First-principles data

Nb4Ta3TiSi4 (space group No. 12) was studied in GGA-PBEsol, where its bulk modulus B equals 191 GPa.
Within HSE, LaMoN3 (space group No. 26) is found to have a lowest optical-branch frequency at the BZ center (negative for an imaginary mode) of 73.38 cm⁻¹.
Within GGA-PBEsol, CdSnAs2 (space group No. 115) ((001) plane strained biaxially by +2.4%) is found to have a total energy per atom referenced to zero strain of 5.974 meV/atom and an average in-plane stress (σxx + σyy)/2 (tensile > 0) of 1.407 GPa.
WMoRu4Rh2 (space group No. 38) was studied in HSE, where its mean density of states in a window of roughly ±0.2 eV centred on EF equals 0.459 states/eV per atom.
Sc4S3 (space group No. 166) was studied in rVV10 (remark: without LO-TO splitting), where its highest optical phonon frequency at Γ equals 320 cm⁻¹.
Within HSE, BiTaO4 (space group No. 88) is found to have a calculated lowest direct bandgap of 4.835 eV. As measured, BiTaO4 (P-1) has a band gap of 3.06 eV (powder, UV-vis diffuse reflectance).
Ru2GaAl (space group No. 225) was studied in r²SCAN, where its electron-phonon coupling constant λ equals 0.397 and its mean free path le of conduction electrons at 300 K equals 6.982 nm.
InGa3Sb4 (space group No. 215) was studied in SG4, where its Vickers hardness predicted by an empirical model equals 3.744 GPa, its polycrystalline longitudinal sound velocity equals 3.822 km/s, its vt (polycrystal) equals 2.099 km/s and its Debye characteristic temperature from elastic data equals 224.4 K.
BeMgCd2Te4 (space group P-42m) (-0.8% biaxial strain in the (001) plane) was studied in r²SCAN, where its total energy per atom referenced to zero strain equals 0.649 meV/atom and its average in-plane stress (σxx + σyy)/2 (tensile > 0) equals -0.419 GPa.
Co2HfGe2 (space group I4/mmm) was studied in HSE, where its atomic volume equals 14.1 Å³/atom.
Within rVV10, SrPbCd2O2S2 (space group No. 156) is found to have a polycrystalline shear modulus in the Voigt-Reuss-Hill approximation of 22.38 GPa, a Young's modulus (Voigt–Reuss–Hill average) of 59.94 GPa, a single-crystal elastic constant C11 of 95.85 GPa, a single-crystal elastic constant C12 of 49.01 GPa and a single-crystal elastic constant C13 of 46.11 GPa.
Within SevenNet-l3i5 (machine-learned potential), RbCd2BO3BrCl (space group No. 146) is found to have a heat of formation of -1.68 eV/atom.
CdMgZnSSe2 (space group Cc) (-1.5% uniaxial strain along [010]) was studied in GGA-PBEsol, where its static relative permittivity equals 9.0.
Within r2SCAN+D3(BJ), NS (space group No. 14) (6 GPa) is found to have an atomic volume of 13.7 Å³/atom.
VTaNbC3 (space group No. 44) was studied in PET-OMat-S (machine-learned potential), where its lowest optical-branch frequency at the BZ center (negative for an imaginary mode) equals 130.1 cm⁻¹.
FrKCl2 (space group R-3m) was studied in PET-MAD-S 1.6+D3(BJ) (machine-learned potential), where its single-crystal elastic constant C44 equals 10.91 GPa, its νH equals 0.288, its polycrystalline longitudinal sound velocity equals 2.602 km/s, its vt (polycrystal) equals 1.419 km/s and its Debye characteristic temperature from elastic data equals 141.0 K.
Within GGA-PBEsol, In2Al4P3Sb3 (space group P3m1) is found to have an atomic volume of 26.3 Å³/atom.
Cd2Si2P3Bi (space group No. 5) was studied in GGA-PBEsol, where its hole effective mass mh* harmonically averaged over directions equals 0.142 m_e, its polycrystalline shear modulus in the Voigt-Reuss-Hill approximation equals 30.63 GPa, its Young's modulus (Voigt–Reuss–Hill average) equals 79.83 GPa, its νH equals 0.303 and its polycrystalline longitudinal sound velocity equals 4.574 km/s.
Within rev-vdW-DF2, BaIr2P2 (space group No. 139) is found to have a calculated energy band gap of 0.00 eV.
Within GGA-PBEsol, Sr5Te4Se (space group No. 12) is found to have an atomic volume of 34.7 Å³/atom.
MnGaGe (space group P4/nmm) (-2.4% uniaxial strain along [100], other dimensions held) was studied in HSE, where its mean density of states in a window of roughly ±0.2 eV centred on EF equals 0.219 states/eV per atom, its electron spin polarization in an energy window around EF equals -0.07 % and its highest spin magnetic moment among all atomic sites equals 3.973 Bohr magnetons. Measurements on unstrained MnGaGe (Cu2Sb type, P4/nmm) find an ordered moment of 1.66 μB (for Mn, M(I) site).
Ca3AsBr3 (space group No. 221) was studied in LDA (remark: without LO-TO splitting), where its highest optical phonon frequency at Γ equals 215 cm⁻¹.
foordite (SnNb2O6) (under uniaxial strain of -3.6% in the [100] direction, other dimensions fixed) was studied in GGA-PBEsol, where its static relative permittivity equals 53.0.
BaRhCoP2 (space group I-4m2) was studied in SevenNet-0 (machine-learned potential) (remark: without LO-TO splitting), where its highest optical phonon frequency at Γ equals 328 cm⁻¹.
Within HSE, scheelite YNbO4 is found to have an atomic volume of 12.3 Å³/atom. Measurements on YNbO4 (C2/c) find a volume of 12.36 Å³/atom (diffraction).
CaZn7S5Se3 (space group P3m1) was studied in HSE, where its calculated lowest direct bandgap equals 2.413 eV.
CaYS2 (space group No. 194) was studied in GGA-PBEsol, where its single-crystal elastic constant C33 equals 142.0 GPa, its single-crystal elastic constant C44 equals 52.81 GPa, its νH equals 0.247, its polycrystalline longitudinal sound velocity equals 6.119 km/s, its vt (polycrystal) equals 3.544 km/s and its Debye characteristic temperature from elastic data equals 422.6 K.
ScRhPt2 (space group No. 123) was studied in HSE, where its single-crystal elastic constant C13 equals 162.6 GPa, its single-crystal elastic constant C33 equals 329.2 GPa, its single-crystal elastic constant C44 equals 138.5 GPa, its νH equals 0.279, its polycrystalline longitudinal sound velocity equals 5.020 km/s and its vt (polycrystal) equals 2.778 km/s.
Within r2SCAN+D3(BJ), InAl7N5As3 (space group No. 6) is found to have a calculated energy band gap of 0.00 eV.
Within OFR2, ZrVGe (space group No. 129) is found to have an atomic volume of 16.6 Å³/atom.
Zr2TiPd3Zn6 (space group No. 44) was studied in r²SCAN, where its mass per unit volume equals 8.386 g/cm^3, its average nearest-neighbor distance equals 2.656 Å, its a equals 4.433 Å, its cell parameter along the b axis equals 13.32 Å, its c-axis lattice parameter equals 6.319 Å and its mean nearest-neighbour (NN) distance of titanium for a coordination number of 8 equals 2.622 Å.
Within r²SCAN, Ti2Bi (space group No. 139) (remark: without LO-TO splitting) is found to have a highest optical phonon frequency at Γ of 270 cm⁻¹.